DFT results

We ran BEEF-vdW on CrAu4Mg3 intermetallic [I4/mmm, no. 139] (remark: not the ground state) and found that its calculated VBM–CBM gap is 0.0 eV.

We ran r2SCAN meta-GGA on C4 Mo1 Si1 W2 [P3m1, no. 156] ((0001) in-plane biaxial strain of -3%, no out-of-plane cell relaxation) (remark: doubtful) and found that its E_strain is 37.20 meV/atom.

We ran r2SCAN meta-GGA on As2 O3 [P6_3mc, no. 186] and found that its CBM effective mass is 0.66 m₀.

We ran r2SCAN meta-GGA on Al3 In2 N1 Sb4 [R3m, no. 160] and found that its atomic volume is 28 Å^3/atom.

We ran WC on Pb4SSe2Te [Imma] (Imma order with 62% unlike pairs) (remark: doubtful: it includes the strain energy of another functional's geometry) and found that its enthalpy of formation is -0.5 eV/atom.

When U2Mn intermetallic [P6/mmm, no. 191] is calculated with PBEsol+SOC, the calculated VBM–CBM gap is 0.0 eV.

We ran r2SCAN+rVV10 on SiSb4Te7 [P-3m1] (+2.4% biaxial strain in the (0001) plane) and found that its a-axis lattice constant is 4.353 Å, its c is 23.46 Å, its density is 6.075 g cm⁻³, its average distance from each atom to its closest neighbor is 3.021 Å, its shortest center-to-vertex distance in the Te coordination polyhedron is 2.964 Å and its longest Te bond length in the first coordination shell is 3.200 Å.

When HfWSe4 (hafnium tungsten selenide) [P2/m, no. 10] is calculated with rVV10, the lowest ω_opt(Γ) (< 0 if imaginary) is 52.86 1/cm.

When KCO2H [Cmcm] (-1% biaxial strain in the (100) plane) is calculated with HSE06 hybrid DFT, the calculated VBM–CBM gap is 6.2 eV.

We ran r2SCAN meta-GGA on MgZnSnO4 (magnesium zinc tin oxide) [Cm, no. 8] and found that its calculated VBM–CBM gap is 2.4 eV.

When YFe2Ge2 (yttrium iron germanide) [I4/mmm, no. 139] (+2.25% (001) biaxial strain) is calculated with DFT (PBEsol) (remark: doubtful), the c is 9.632 Å and the strain component in the direction normal to (001) is -2.879 %. In experiments on unstrained YFe2Ge2 (I4/mmm), a = 3.966, c = 10.43 Å (polycrystal, powder X-ray diffraction).

When SrLaSn4 intermetallic [P2/m, no. 10] is calculated with HSE06 hybrid DFT (remark: doubtful), the near-Fermi-level density of states (DOS, window half-width ≈ 0.2 eV) is 0.383 states/eV per atom.

We ran DFT (PBEsol) on Zr3AlO (zirconium aluminum oxide) [Cmcm, no. 63] (+1.5% (001) biaxial strain) and found that its near-Fermi-level density of states (DOS, window half-width ≈ 0.2 eV) is 0.564 states/eV per atom, its E_strain is 5.710 meV/atom and its half-trace of the in-plane stress tensor (compression negative) is 3.603 GPa.

We ran DD-r2SCANH on C14H14Cl2N2O4Pt [C2/c, no. 15] and found that its calculated minimum direct energy gap is 5.014 eV.

We ran PBEsol+DMFT on SrMnPtAs2 (strontium manganese platinum arsenide) [F222, no. 22] and found that its largest screened d-shell local moment in the paramagnetic phase is 3.212 μB and its largest instantaneous d-shell magnetic moment is 3.437 μB.

When FeGaIn intermetallic [Pmmm, no. 47] (alternating spin-up and spin-down (001) planes) is calculated with r2SCAN meta-GGA, the near-Fermi-level density of states (DOS, window half-width ≈ 0.4 eV) is 0.472 states/eV per atom and the largest local magnetic moment (spin contribution) is 2.033 μB.

When CaZn intermetallic [Pm-3m, no. 221] is calculated with r2SCAN meta-GGA, the elastic stiffness c44 is 33.21 GPa, the Voigt-Reuss-Hill Poisson ratio ν_VRH is 0.225, the isotropic aggregate V_P is 4.431 km s⁻¹, the polycrystalline transverse sound velocity is 2.641 km s⁻¹ and the Θ_D (elastic) is 299.9 K.

When HfSnO4 (hafnium tin oxide) [P4/nmm, no. 129] is calculated with TPSSh, the calculated VBM–CBM gap is 2.2 eV.

We ran HSE06+D3(BJ) on Ti4SnSe10 (titanium tin selenide) [P-3m1, no. 164] (remark: doubtful) and found that its calculated minimum direct energy gap is 0.777 eV.

We ran DFT (PBEsol) on Ni4SnSb [P4mm] (remark: without LO-TO splitting) and found that its ω_max(Γ) is 248 1/cm.

We ran HSE06+D3(BJ) on As1 P2 Se2 [C2/m, no. 12] and found that its calculated minimum direct energy gap is 0.795 eV.

We ran DFT-LDA on Fe5InAl4 [P4/mmm] and found that its near-Fermi-level density of states (DOS, window half-width ≈ 0.2 eV) is 1.185 states/eV per atom, its spin polarization P close to the Fermi level is -60.93 % and its largest local magnetic moment (spin contribution) is 1.836 μB.

When C3HClTe3 [P2_1/c, no. 14] (under 4 GPa pressure) is calculated with r2SCAN+rVV10+SOC, the CBM effective mass is 0.93 m₀.

When Bi1 I1 Se1 [P2_1/m, no. 11] is calculated with mBEEF, the direction-averaged hole mass m_h (harmonic mean) is 2.340 m₀.

When VCd3 intermetallic [Pm-3m, no. 221] is calculated with AM05 (remark: not the ground state), the net magnetic moment μ is 0.6 μB per atom.

When Cs2 Ni1 O6 Te1 [P-3m1, no. 164] is calculated with DFT (PBEsol), the calculated minimum direct energy gap is 1.576 eV.

We ran DFT (PBEsol) on Bi4 Cd1 Ge1 In2 [I-42m, no. 121] and found that its enthalpy of formation is 0.1 eV/atom.

When In3PAs2 [Immm] is calculated with r2SCAN meta-GGA, the near-Fermi-level density of states (DOS, window half-width ≈ 0.2 eV) is 0.526 states/eV per atom.

When YScTi2V2Ir4 [C222] (-4.5% biaxial strain in the (001) plane) is calculated with HSE06 hybrid DFT, the near-Fermi-level density of states (DOS, window half-width ≈ 0.2 eV) is 0.404 states/eV per atom, the E_strain is 62.85 meV/atom and the half-trace of the in-plane stress tensor (compression negative) is -12.65 GPa.

We ran MACE-MPA-0 (machine-learned potential) on Bi3 Ca1 Fe3 O12 Ti1 [R3, no. 146] and found that its elastic stiffness c44 is 41.69 GPa, its Voigt-Reuss-Hill Poisson ratio ν_VRH is 0.295, its isotropic aggregate V_P is 4.954 km s⁻¹, its polycrystalline transverse sound velocity is 2.672 km s⁻¹ and its Θ_D (elastic) is 379.6 K.

We ran PBEsol+SOC on PdFeOTe [Pmmn] (spins up-up-down-down) and found that its near-Fermi-level density of states (DOS, window half-width ≈ 0.4 eV) is 0.854 states/eV per atom, its largest local magnetic moment (spin contribution) is 2.793 μB, its highest atom-resolved orbital moment m_L in absolute value is 0.094 μB and its relative energy ΔE (FM start = 0) is 132.1 meV per Fe atom.

When Ti6AgAu [Pm-3] is calculated with r2SCAN meta-GGA, the atomic volume is 17 Å^3/atom.